DFT results

ZrCoGa (P-62m) | DFT (PBE) | computed VBM–CBM gap 0.00 eV
Be2N3Nb (C2/c, #15) | a learned potential, on a structure that the potential relaxed and DFT didn't | V_MLIP (MLIP-relaxed geometry, not DFT-relaxed) 9.56 Å³ per atom | E_f (MLIP energy and geometry, not DFT-relaxed) -1.014 eV atom⁻¹ | MLP-predicted formation energy with respect to competing phases for a structure relaxed by the MLP only, without DFT 107 meV/atom
TbGa2 (P6/mmm) | DFT (r2SCAN) | formation energy -0.79 eV atom⁻¹; vs lab value: formation enthalpy -216.9 kJ/mol (high-temperature direct synthesis calorimetry)
AsPSnY (P4/nmm, #129) | DFT (r2SCAN) | ρ 5.40 g/cc | formation energy ΔEcp relative to the most competing phases 90 meV/atom | E_coh 4.29 eV atom⁻¹ | Fermi-level density of states 0.15 per eV per atom
F5Nb2O7V2 (P1, #1) | r2SCAN+rVV10 | energy advantage of parallel spin alignment over the best alternative arrangement -1 meV per magnetic atom
Ce2H3Sb (P-3m1, #164), U: 5, valence: 3 | r2SCAN+U, with Ce³⁺ and U = 5 eV | highest filled 4f level in r2SCAN+U -2.9 eV | r2SCAN+U energy of the lowest unoccupied 4f state 2.8 eV
Bi5K6Pr4 (P-3m1, #164) | the learned potential PET-OMat, at its own relaxed structure and not DFT's | mean atomic volume of the MLFF-optimized structure 48.76 Å³ per atom | E_f (MLIP energies, MLIP-relaxed geometries) -0.503 eV atom⁻¹ | formation energy with respect to competing phases, with relaxations and energies from the same ML interatomic potential 95 meV/atom
rutile HfO2 (P4_2/mnm, #136), nonmagnetic calculation | DFT (PBE) | ρ 9.06 g/cc | E_coh 7.65 eV atom⁻¹; vs lab value: HfO2 (phase not stated): density 10.1 g/cm³, cohesive energy 7.98 eV per atom (atomization enthalpy at 298 K, from measured heats, thermochemical cycle)
AgO (Pm-3n) | DFT (r2SCAN) | V/N 13.0 Å³ per atom; vs lab value: AgO (C2/c): volume 13.33 Å³/atom (diffraction)
BiBr6NaRb2 (Fm-3m, #225) | DFT (r2SCAN) | ion-clamped dielectric constant (r²SCAN) 3.24
Ta4V5Al3 (Amm2) | DFT (r2SCAN) | V/N 15.2 Å³ per atom
Co3Ti2Br12 (Cm) | r2SCAN+U+rVV10 | formation energy -1.03 eV atom⁻¹